DFT results

According to r²SCAN+U, KFeSi2O6 in P1 has an average volume per atom of 14.9 Å3/atom.
According to r2SCAN, trigonal Ni2Ga2S5 in P-3m1, No. 164 has an average volume per atom of 18.6 Å3/atom.
According to r2SCAN, hexagonal Nb2Co3Ni in P63/mmc, No. 194 has an average volume per atom of 13.0 Å3/atom.
According to r2SCAN, tetragonal LaCuH in P4/mmm, No. 123 has an average volume per atom of 16.6 Å3/atom.
According to r²SCAN+U, rhombohedral Lu2BiInO6 in R3, No. 146 has an average volume per atom of 14.0 Å3/atom.
At the r²SCAN+U level, rhombohedral MnV4O5 in R-3m, No. 166 shows an average volume per atom of 10.3 Å3/atom.
Experiment gives GaNbO4 (C2) a volume of 12.59 Å³/atom (diffraction). According to HSEsol, GaNbO4 in P2/c has an average volume per atom of 10.3 Å3/atom.
At the r2SCAN level, WReAl2 in Pmma shows an average volume per atom of 14.7 Å3/atom.
At the r2SCAN level, hexagonal RbBiIn2O6 in P63/m, No. 176 shows an average volume per atom of 18.9 Å3/atom.
In experiments on LuCo2 (Fd-3m), the volume is 15.06 Å³/atom (diffraction). At the r2SCAN level, tetragonal LuCo2 in I41/amd, No. 141 shows an average volume per atom of 14.7 Å3/atom.
Experimentally, SrO (Fm-3m) has a volume of 17.18 Å³/atom (diffraction). At the PBE level, zinc blende SrO shows an average volume per atom of 22.1 Å3/atom.
At the r2SCAN level, monoclinic K2NaVO4 in P21/m, No. 11 shows an average volume per atom of 16.1 Å3/atom.
According to r2SCAN, tetragonal CaIr2Be2 in I4/mmm, No. 139 has an average volume per atom of 15.9 Å3/atom.
According to r2SCAN, tetragonal CsCu2F6 in I41/amd, No. 141 has an average volume per atom of 14.8 Å3/atom.
According to r2SCAN, hexagonal Ba3AgSi5 in P-62m, No. 189 has an average volume per atom of 26.1 Å3/atom.
When Pr2Zn6Ge3 (P-62m) is measured, the volume is 18.90 Å³/atom (diffraction). At the PBE level, hexagonal Pr2Zn6Ge3 in P-62m, No. 189 shows an average volume per atom of 19.2 Å3/atom.
According to r²SCAN+U, monoclinic Li3MnCrO5 in C2/m, No. 12 has an average volume per atom of 8.4 Å3/atom.
At the r²SCAN+rVV10 level, monoclinic Fe2VS4 in Cc, No. 9 shows an average volume per atom of 16.6 Å3/atom.
At the r2SCAN level, tetragonal CuHg2GaTe4 in I-42m, No. 121 shows an average volume per atom of 31.2 Å3/atom.
At the r²SCAN+D4 level, monoclinic P2S8 in Cc, No. 9 shows an average volume per atom of 24.4 Å3/atom.
Experiment gives Cs2SiAs2 (Ibam) a volume of 35.06 Å³/atom (diffraction). At the PBE level, Cs2SiAs2 in Ibam shows an average volume per atom of 37.3 Å3/atom.
According to r2SCAN, monoclinic NbMo2O8 in Cm, No. 8 has an average volume per atom of 13.8 Å3/atom.
At the r²SCAN+rVV10 level, triclinic Hg3B4O8 in P-1, No. 2 shows an average volume per atom of 12.7 Å3/atom.
At the r2SCAN level, orthorhombic Sc(CN2)Cl in Pmma, No. 51 shows an average volume per atom of 17.0 Å3/atom.